Formula, Symmetry, Case, Theory, Remark, Result, experiment
Hf4AgIn3, I4/mmm, "+3% biaxial strain in the (100) plane, other dimensions held", optB88-vdW, -, density of states within about 0.2 eV of the Fermi level 0.824 states/eV per atom, -
Co4Ni4N, I4/mmm, +3.6% uniaxial strain along [001], PBEsol+SOC, -, "density of states within about 0.2 eV of the Fermi level 1.414 states/eV per atom; largest spin moment on one atom 1.262 μB; largest orbital moment on one atom, in size 0.063 μB", -
TaZn7, Fm-3m, -, WC, -, density of states within about 0.2 eV of the Fermi level 0.292 states/eV per atom, -
NaZnBiSb, I4/mmm, -, r2SCAN, -, density of states within about 0.2 eV of the Fermi level 0.387 states/eV per atom; shear modulus (Hill average) 9.74 GPa; Young's modulus (Hill average) 26.03 GPa; elastic constant C11 61.90 GPa; elastic constant C12 51.03 GPa; elastic constant C13 12.64 GPa, -
Co4Pd3Ni3, P3m1, "+2% uniaxial deformation along [11-20], cell otherwise fixed", HISS, -, density of states within about 0.2 eV of the Fermi level 0.249 states/eV per atom; spin polarisation near the Fermi level -16.40 %; largest spin moment on one atom 2.424 μB, -
LaYCo2CSi2, Cm, -, r2SCAN, -, density of states within about 0.2 eV of the Fermi level 0.610 states/eV per atom, -
Co5Ni3Pt2, Amm2, "+6.75% shear, axes [010] and [001]", r2SCAN+rVV10, -, density of states within about 0.2 eV of the Fermi level 0.843 states/eV per atom; spin polarisation near the Fermi level -66.63 %; largest spin moment on one atom 2.110 μB, -
BaCa2Zn2CdSn, R3m, -, HSE06, -, density of states within about 0.2 eV of the Fermi level 0.535 states/eV per atom, -
TiCo2Al5, I4/mmm, -, r2SCAN, -, density of states within about 0.2 eV of the Fermi level 0.448 states/eV per atom; shear modulus (Hill average) 103.9 GPa; Young's modulus (Hill average) 250.3 GPa; elastic constant C11 267.4 GPa; elastic constant C12 80.66 GPa; elastic constant C13 89.24 GPa, -
Ni3Cd, I4/mmm, on the lattice of Ni3Zn, PBEsol, -, density of states within about 0.2 eV of the Fermi level 1.036 states/eV per atom; spin polarisation near the Fermi level -45.28 %; largest spin moment on one atom 0.303 μB, -
YCu, Cmcm, in the YAu lattice, r2SCAN, -, density of states within about 0.2 eV of the Fermi level 0.803 states/eV per atom; mean Fermi velocity 3.173 10⁵ m/s; shear modulus (Hill average) 11.80 GPa; Young's modulus (Hill average) 32.39 GPa; Poisson's ratio (Hill average) 0.372; longitudinal speed of sound in a polycrystal 3.303 km/s, unstrained YCu (Pm-3m): Poisson's ratio 0.3 (from measured elastic constants)
Ti5Zn2Al, I4/mmm, -, r2SCAN+SOC, -, density of states within about 0.2 eV of the Fermi level 0.985 states/eV per atom, -
TiZr2N, Immm, -, rMS-RPBEl, -, density of states within about 0.2 eV of the Fermi level 0.706 states/eV per atom; mean Fermi velocity 3.026 10⁵ m/s, -
In4Cd3, R-3m, pressure: 1.5 GPa, optB88-vdW, -, density of states within about 0.2 eV of the Fermi level 0.429 states/eV per atom, -
Cr3Fe, Pm-3n, -, HSE06, doubtful, density of states within about 0.2 eV of the Fermi level 1.068 states/eV per atom; shear modulus (Hill average) 125.7 GPa; Young's modulus (Hill average) 330.4 GPa; elastic constant C11 540.1 GPa; elastic constant C12 173.8 GPa; elastic constant C44 97.33 GPa, -
LaPtSi2, Cmcm, -, r2SCAN, -, density of states within about 0.2 eV of the Fermi level 0.323 states/eV per atom, -
CaRuN3, Cmcm, -, TM, -, density of states within about 0.2 eV of the Fermi level 0.458 states/eV per atom, -
NbAg3, Fm-3m, -, SCAN, -, density of states within about 0.2 eV of the Fermi level 0.427 states/eV per atom; mean Fermi velocity 4.076 10⁵ m/s, -
Zr2TiWSi4, Pm, ε_biax = +2.25% in the (001) plane, PBEsol, -, "density of states within about 0.2 eV of the Fermi level 0.612 states/eV per atom; energy relative to the unstrained cell 13.57 meV/atom; mean in-plane stress, positive in tension 5.828 GPa", -
ThSi2-type yttrium disilicide, I4_1/amd, -, MN12-SX, -, density of states within about 0.2 eV of the Fermi level 0.321 states/eV per atom, -
CaZn2Si2, I4/mmm, -, HSE06, -, density of states within about 0.2 eV of the Fermi level 0.140 states/eV per atom, -
RhCo2Ir2Al5, P4/mmm, -, TM, -, density of states within about 0.2 eV of the Fermi level 0.190 states/eV per atom; spin polarisation near the Fermi level 37.60 %; largest spin moment on one atom 0.478 μB, -
Au5Ag4Sb, P3m1, pressure: 8 GPa, HSE06, -, density of states within about 0.2 eV of the Fermi level 0.209 states/eV per atom, -
HfCuGa2, Cmcm, pressure: 8 GPa, r2SCAN+D3(BJ), -, density of states within about 0.2 eV of the Fermi level 0.406 states/eV per atom, -